Calculated properties

- macedonite (lead(II) titanate): GGA-PBEsol average volume per atom 12.6 Å³/atom [observed: volume 12.62 Å³/atom (298 K, diffraction)]
- GaIn2As3 (Cc): PET-OMat-S (machine-learned potential) energy relative to the Imm2 ordering -2.102 meV/atom
- Sc2AlBN4 (Cm), on the lattice of Ga2AlBN4: GGA-PBE average nearest-neighbor distance 1.757 Å, ⟨d⟩ from the Sc site to its 4 NNs 2.045 Å
- ZnTi4GeC2 (P-6m2): GGA-PBE electronic density of states near the Fermi level (within about 0.2 eV) 0.493 states/eV per atom
- Sn2S3Se (P3m1), under 1 GPa pressure: PBE+D3(BJ) a-axis lattice constant 3.696 Å, lattice parameter c 11.46 Å, mass per unit volume 5.054 g/cm3, average nearest-neighbor distance 2.606 Å, min. Se–1NN distance 2.685 Å, maximum distance from Se to its first-shell neighbors 2.685 Å
- Cu4Ag2Ni (I4mm), under 4 GPa pressure: vdW-DF-cx electronic density of states near the Fermi level (within about 0.2 eV) 0.336 states/eV per atom
- CuNaK3Cl6 (R-3m): PET-OMat-S (machine-learned potential) average volume per atom 29.5 Å³/atom
- Ga2In2SbP3 (Cmm2), sheared by +5.4% between the [100] and [010] axes: GGA-PBE average nearest-neighbor distance 2.502 Å, min. P–1NN distance 2.438 Å, maximum distance from P to its first-shell neighbors 2.607 Å
- Pd5Ca (P6/mmm), sheared by +0.75% between the [11-20] and [0001] axes: GGA-PBE electronic density of states near the Fermi level (within about 0.2 eV) 0.848 states/eV per atom
- Ge2Si (C2/m), under 2 GPa pressure: HSE06@PBE calculated energy band gap 1.03 eV
- barium silicide (P6/mmm), under 2 GPa pressure: PW91+SOC electronic density of states near the Fermi level (within about 0.2 eV) 0.560 states/eV per atom
- Al6NP3Sb2 (P3m1), under 3 GPa pressure: r²SCAN a-axis lattice constant 3.859 Å, lattice parameter c 19.22 Å, mass per unit volume 3.432 g/cm3, average nearest-neighbor distance 2.297 Å, min. Sb–1NN distance 2.525 Å, maximum distance from Sb to its first-shell neighbors 2.631 Å